First-principles data

Crystal & Symmetry & Theory & Result & measured \\
\hline
CaWO4 & I41/a & LAK & aggregate shear modulus 42.2 GPa; E (polycrystalline average) 109 GPa; orientation-averaged Poisson's ratio 0.296; elastic constant C11 159 GPa; elastic constant C12 67.1 GPa; elastic constant C13 54.1 GPa & shear modulus = 37.18 GPa (tetragonal, 295 K, Hill average of single-crystal elastic constants), Young's modulus = 96 GPa, Poisson's ratio = 0.29, C11 = 143 GPa (single crystal, 293 K), C12 = 65.9 GPa (4.2 K, ultrasound velocities), C13 = 50.4 GPa (single crystal, 293 K) \\
Ba2In2Se5 & Pbca & r2SCANh & unit-cell parameter a 12.346 Å; cell length b 13.782 Å; c 13.313 Å & a = 12.225, b = 13.657, c = 13.182 Å (diffraction, on the paper's own axes) \\